First-principles data

Formula, Symmetry, Case, experimental value, Theory, Remark, Result
organosilicate glass (SiCOH) with two methyl groups to three Si (modelled as Si27C18O45H54), -, "reaction Si-CH3 + H2 → Si-H + CH4 of one molecule with one Si-CH3 bond, at one 1.83 Å bond picked as typical, with the attacked Si bonded to 3 O and 1 C, and the leaving C to 3 H and 1 Si at angles of 109°, 111° and 112° to the bond, with the molecule beside it, before it reacts", -, r2SCAN+rVV10, the glass is a bond-switching model, Si(attacked)–C(leaving) distance 1.83 Å; Si–H distance (attacked atom to the molecule's attacking atom) 5.96 Å; attacking hydrogen–transferred hydrogen separation 0.74 Å; C···H distance (leaving atom to transferred atom) 5.06 Å
a 5-atom Co cluster on bare NiAl(110), -, "lowest form found, unreacted with the surface", -, r2SCAN+rVV10, "this method missed its lab check; the reference is hcp Co, though this method puts fcc lower", E/atom above the bulk metal 1.00 eV
aqueous [Zr(C3H2O4)(OH)2(H2O)4], -, "dodecahedral, singlet, ligand bound by 2 carboxyl O; ligand, in any protonation state: malonate", -, B3LYP-D4/C-PCM with 12 explicit outer waters, -, avg. d(Zr–O_carboxyl) 2.205 Å; average zirconium–hydroxide bond distance 2.091 Å; d_avg(Zr–OH₂) 2.338 Å; number of hydrogen bonds donated to outer-sphere water molecules 7; number of HOH···solute hydrogen bonds from the outer waters 6
LaOs2Si2, I4/mmm, -, a = 4.199 Å, RPBE, -, cell length a 4.2562 Å; lattice constant c 10.1296 Å
isolated Mn⁰–Sn⁰ atom pair, -, "zero of energy at infinitely separated atoms, lowest electronic state obtained", -, scalar-relativistic r2SCAN, not checked against measurements, interatomic potential energy U(r) at r = 1.3 Å 44.98 eV; interatomic potential energy U(r) at r = 1.4 Å 29.44 eV; interatomic potential energy U(r) at r = 1.5 Å 18.89 eV; interatomic potential energy U(r) at r = 1.6 Å 12.00 eV; interatomic potential energy U(r) at r = 1.8 Å 4.108 eV; interatomic potential energy U(r) at r = 2 Å 0.389 eV
amorphous InGaZnO4 cooled from the melt at 270 K/ps, -, "Zn atom (bonded to 5 O; 3.88 Å from the defect) at an O vacancy (charge 0; the missing O was bonded to 1 In, 1 Ga and 2 Zn; nearest metals Ga at 1.5 Å, Zn at 1.8 Å, In at 2.3 Å, Zn at 2.6 Å and Ga at 3.4 Å)", -, r²SCAN, not checked against measurements; a learned potential made the glass; the structure isn't a minimum in HSE06; includes a lasting rearrangement of the glass; with the core hole its sign may differ, initial-state Zn 1s core-level binding energy shift relative to the Zn average in the defect-free film -0.25 eV; initial-state zinc 1s core-electron binding energy minus that of the same atom without the defect 0.08 eV
ruthenium aluminide (RuAl), Pm-3m, "Pt substituting for Ru at the (112) antiphase boundary, R = 1/2[11-1], after in-plane sliding away from the ideal structure", -, r²SCAN, -, "Q_Bader(Pt), site nearest the fault plane -1.92 e; d_min(Pt–X) at the site nearest the fault plane, X = any neighboring atom 2.57 Å; Q_Bader(Pt), far from the fault -2.30 e; shortest interatomic distance to Pt at a site far from the fault 2.623 Å; V_rel (far from the fault) 1.0 Å^3"
"wz-GaN:Ca,Si with 8.33% Ca and 8.33% Si as percentages of all cation sites", -, "(0001) film, -2% epitaxial strain, one Ga40Ca4Si4N48 SQS supercell", -, r2SCAN+rVV10, the same calculation in HSE06 missed its lab check, calculated E_gap (counting any defect levels) 2.11 eV